Simulation summary

| formula | symmetry | case | theory | remark | result | experiment |
|---|---|---|---|---|---|---|
| wurtzite MgO | P63mc | +2% (10-10) biaxial strain | rigid-ion Morse (force field) | without LO-TO splitting | highest phonon wavenumber at q = 0 (without LO–TO splitting) 606 cm⁻¹ | unstrained MgO (rocksalt, Fm-3m): highest zone-centre phonon = 396 cm⁻¹ (single crystal, 300 K, infrared spectroscopic ellipsometry) |
| SiWO5 | Pm | - | DFT-PBEsol | doubtful | effective mass of electrons 4.91 m₀ | - |
| rock-salt SrTe | Fm-3m | - | DFT-r2SCAN | - | calculated bandgap energy 2.2 eV | smallest direct gap = 3.6 eV (optical spectroscopy) |
| NiSi2 | Fm-3m | - | DFT-PBE | - | volume per atom 14 Å³/atom | volume = 13.17 Å³/atom (diffraction) |
| RbBF4 | Cmcm | - | DFT-r2SCAN | - | formation enthalpy -3.2 eV/atom | RbBF4 (Pnma): formation enthalpy = -1880 kJ/mol (298.15 K, National Bureau of Standards critical evaluation of thermochemical measurements) |
| ordered In0.5Ga0.5Sb | P3m1 | - | PBE+D3(BJ) | doubtful | elastic stiffness coefficient c44 18.58 GPa; ν_H 0.288; empirical Vickers hardness estimate 3.277 GPa; isotropic aggregate V_P 3.639 km s⁻¹; shear sound speed (polycrystalline) 1.985 km s⁻¹; θ_D from elastic constants 207.1 K | - |
| Sn2Co3 | R-3m | +4.5% (0001) biaxial strain | DFT-PBE | doubtful | E(ε) − E(0) 40.41 meV/atom; half-trace of the in-plane stress tensor (compression negative) 8.000 GPa | - |
| Sn2Cd2S3Te | Pmmm | - | DFT-PBEsol | - | volume per atom 23 Å³/atom | - |
| MoSn2 | P6222 | +0.8% biaxial strain in the (0001) plane | SevenNet-l3i5 (machine-learned potential) | doubtful: it relaxed to a cell whose proportions differ from the given one's by over 8% | volume per atom 20 Å³/atom | - |
| PbB2GeO6 | R-3 | +3% biaxial strain in (0001), no Poisson relaxation | DFT-PBEsol | - | calculated minimum direct band gap 3.834 eV | - |
| CaBa2TeO6 | I4/m | - | DFT-PBE | - | calculated density 5.840 g/cm³; ⟨d_NN⟩ 2.175 Å; lattice parameter a 5.997 Å; c lattice constant 8.513 Å; mean distance d_avg of the 6 nearest atoms from the Te site 1.957 Å | CaBa2TeO6 (perovskite-type, Fm-3m): density = 6.04 g/cm³ (X-ray density) |
| Mn2BiTiO6 | R3 | - | PET-OMat-S (machine-learned potential) | - | min. optical phonon freq. at Γ (imag. as negative) -410.0 cm⁻¹ | - |
| BiNbLi2O6 | R3 | -1.5% biaxial strain in (0001), no Poisson relaxation | PET-MAD-S 1.6+D3(BJ) (machine-learned potential) | - | E(ε) − E(0) 4.675 meV/atom; half-trace of the in-plane stress tensor (compression negative) -4.445 GPa | - |
| GaHF2 | P4/mmm | - | DFT-PBE | - | orientationally averaged electronic relative permittivity ε_r,∞ 3.006 | - |
| ordered MoSe0.5Te1.5 | - | 2D form, uniaxially strained by -0.5% along a shortest lattice vector | Stillinger-Weber (force field) | - | E(ε) − E(0) 0.232 meV/atom; 2D uniaxial stress σ (positive in tension) -0.420 N/m | - |
| SnTlF3 | Pm-3m | - | SevenNet-l3i5 (machine-learned potential) | - | formation enthalpy -2.0 eV/atom | - |
| tetragonal WO3 | P4/ncc | - | DFT-PBEsol | - | energy per atom referenced to the P-421m structure 2.80 meV/atom | - |
| HfN | P63/mmc | - | DFT-PBE | - | volume per atom 12 Å³/atom | HfN (Fm-3m): volume = 11.53 Å³/atom (diffraction) |
| PbZnSSe | P3m1 | - | PET-OMat-S (machine-learned potential) | doubtful: it includes the strain energy of another functional's geometry | formation enthalpy -0.5 eV/atom | - |
| AlY3N4 | Cmmm | Immm atomic arrangement with 42% mixed pairs | PET-MAD-S 1.6 (machine-learned potential) | - | volume per atom 13 Å³/atom | - |
| TiSiC2 | R3m | - | optB88-vdW | - | calculated bandgap energy 1.3 eV | - |
| AgNbS3 | R3c | +3.6% uniaxial strain along [1-100] | HSE06@PBE | - | calculated minimum direct band gap 1.063 eV | - |
| Li4OI2 | - | 2D form, +0.75% in-plane biaxial strain | DFT-HSE06 | - | calculated bandgap energy 5.4 eV | - |
| In2GaAlO6 | Cm | -3% uniaxial strain along [010] | DFT-r2SCAN | - | directionally averaged hole effective mass (harmonic mean) 2.485 m₀ | - |